{"formula": "La2Pd2GaAs", "sg": "#44", "xc": "PBEsol", "density of states within about 0.2 eV of the Fermi level [states/eV per atom]": 0.483}
{"formula": "RuRh2CoAl4", "sg": "#99", "xc": "MACE-MPA-0 (machine-learned potential)", "volume [Å³/atom]": 13.1}
{"formula": "B2 AlRu", "xc": "PBE", "density of states within about 0.2 eV of the Fermi level [states/eV per atom]": 0.828, "mean Fermi velocity [10⁵ m/s]": 5.352, "shear modulus (Hill average) [GPa]": 106.8, "Young's modulus (Hill average) [GPa]": 272.6, "elastic constant C11 [GPa]": 316.5, "elastic constant C12 [GPa]": 146.9, "expt.": "shear modulus 106 GPa (polycrystal, experimental column of Table 8), Young's modulus 271 GPa (polycrystal, experimental column of Table 8)"}
{"formula": "CsCu2Cl3", "sg": "#63", "xc": "WC", "remark": "doubtful: it relaxed to a cell whose proportions differ from the given one's by over 8%", "theoretical band gap [eV]": 1.91, "expt.": "CsCu2Cl3 (Cmcm): optical gap 4.33 eV (film, 90 K, optical absorption)"}
{"formula": "ordered Mg1.5Cd1.5MnO4", "sg": "#25", "xc": "PBE", "remark": "not the ground state", "volume [Å³/atom]": 11.6}
{"formula": "ScVAs2", "sg": "R-3m", "case": "+1.6% biaxial strain in the (0001) plane", "xc": "revPBE", "net moment [μB/atom]": 0.44}
{"formula": "SbB3O6", "sg": "#5", "xc": "PBEsol", "lowest optical phonon at the zone centre (negative if imaginary) [cm⁻¹]": 133.9, "mean electronic relative permittivity": 3.461, "long-wavelength refractive index (mean over directions)": 1.861}
{"formula": "ordered GaP0.5Sb0.5", "sg": "#123", "case": "constrained to the In2PSb lattice", "xc": "PBEsol", "density of states within about 0.2 eV of the Fermi level [states/eV per atom]": 0.670}
{"formula": "CoPd", "sg": "#123", "xc": "PBEsol", "volume [Å³/atom]": 12.8}
{"formula": "Ag2HfMoF12", "sg": "#65", "xc": "PBE0", "remark": "doubtful: the step to a band edge, which was taken from another method's bands, may not hold here", "theoretical smallest direct gap [eV]": 1.431}
{"formula": "Hf5C5O2", "sg": "#12", "xc": "AM05", "theoretical band gap [eV]": 0.00}
{"formula": "NbW3S7Se", "sg": "#156", "xc": "rev-vdW-DF2", "energy of formation [eV/atom]": -0.96}
{"formula": "Ga4Al2SbPAs4", "sg": "#5", "case": "ε_biax = -2% in the (001) plane", "xc": "GFN1-xTB (tight binding)", "energy relative to the unstrained cell [meV/atom]": 5.222, "mean in-plane stress, positive in tension [GPa]": -1.821}
{"formula": "Mn3Al", "sg": "#139", "xc": "PBE", "density of states within about 0.2 eV of the Fermi level [states/eV per atom]": 0.951, "mean Fermi velocity [10⁵ m/s]": 2.570, "spin polarisation near the Fermi level [%]": -49.21, "largest spin moment on one atom [μB]": 2.537}
{"formula": "AlCl3", "sg": "#12", "case": "+1% uniaxial strain parallel to [010]", "xc": "PBE+D3(BJ)", "lattice constant a [Å]": 5.918, "lattice constant b [Å]": 10.38, "lattice constant c [Å]": 6.165, "density [g/cm³]": 2.459, "mean distance to the nearest neighbour [Å]": 2.328, "shortest distance from Cl to its first shell of neighbours [Å]": 2.325, "expt.": "AlCl3 (C2/m): a = 5.914, b = 10.234, c = 6.148 Å (diffraction structure refinement, on the paper's own axes); unstrained AlCl3 (C2/m): density 2.44 g/cm³ (288 to 298 K)"}
{"formula": "LaAu2Si2", "sg": "#139", "case": "ε_biax = -1.5% in the (001) plane", "xc": "PET-MAD-S 1.6 (machine-learned potential)", "volume [Å³/atom]": 19.2, "expt.": "unstrained LaAu2Si2 (I4/mmm): volume 19.15 Å³/atom (diffraction)"}
{"formula": "Ba2ScNbO6", "sg": "#123", "case": "ε_biax = -2% in the (001) plane", "xc": "optB88-vdW", "remark": "doubtful", "mean electron mass [m_e]": 0.43}
{"formula": "CoNiCu", "sg": "#156", "xc": "EAM (force field)", "lowest optical phonon at the zone centre (negative if imaginary) [cm⁻¹]": 108.2}
{"formula": "rock-salt NbN", "xc": "PBEsol", "bulk modulus [GPa]": 337, "expt.": "bulk modulus 292 GPa (single crystal, from measured single-crystal elastic constants)"}
{"formula": "Mg2SnSe3", "sg": "#71", "xc": "r²SCAN", "remark": "doubtful", "static permittivity": 66.0}
{"formula": "FeSe", "case": "ultrathin sheet, both in-plane lattice constants changed by -2%", "xc": "PET-OMAD-S (machine-learned potential)", "lowest optical phonon at the zone centre (negative if imaginary) [cm⁻¹]": 141.2}
{"formula": "cubic SrTiO3", "sg": "Pm-3m", "xc": "PBE0", "theoretical band gap [eV]": 3.98, "expt.": "band gap 3.2 eV (cubic perovskite)"}
{"formula": "wurtzite AlSb", "sg": "#186", "case": "+2.4% biaxial (11-20) strain at constant perpendicular cell length", "xc": "PBEsol", "energy relative to the unstrained cell [meV/atom]": 12.87, "mean in-plane stress, positive in tension [GPa]": 2.805}
{"formula": "ordered Hf0.25Zr0.75S2", "sg": "#121", "xc": "PBE", "mean electron mass [m_e]": 0.28}
{"formula": "ordered Ta0.4Nb0.6P", "sg": "#166", "xc": "PBE", "density [g/cm³]": 8.124, "mean distance to the nearest neighbour [Å]": 2.523, "lattice constant a [Å]": 3.584, "lattice constant c [Å]": 43.86, "mean distance from the P site to its 6 nearest neighbours [Å]": 2.533}
{"formula": "Cu3PAs", "sg": "P-6m2", "xc": "optB88-vdW", "density of states within about 0.2 eV of the Fermi level [states/eV per atom]": 0.796}
{"formula": "CaTaO3", "sg": "#221", "xc": "PBE", "energy of formation [eV/atom]": -2.76}
{"formula": "Ba3Si6N2O12", "sg": "P-3", "case": "-2% uniaxial strain along [1-100]", "xc": "PBEsol", "volume [Å³/atom]": 13.5}
{"formula": "Si2CGe", "sg": "Cm", "xc": "PBEsol", "volume [Å³/atom]": 15.1}
{"formula": "GeSiO4", "sg": "C2221", "case": "-1% uniaxial strain along [001]", "xc": "PET-OMat-S (machine-learned potential)", "volume [Å³/atom]": 15.2}
{"formula": "CdPbZr2S6", "sg": "#25", "xc": "r²SCAN", "volume [Å³/atom]": 26.7}
{"formula": "chalcopyrite ZnGeAs2", "sg": "I-42d", "case": "-3% uniaxial strain along [001]", "xc": "BLYP", "remark": "without LO-TO splitting", "top optical phonon [cm-1]": 247, "expt.": "unstrained ZnGeAs2 (I-42d): highest zone-centre phonon 276 cm⁻¹ (room-temperature micro-Raman)"}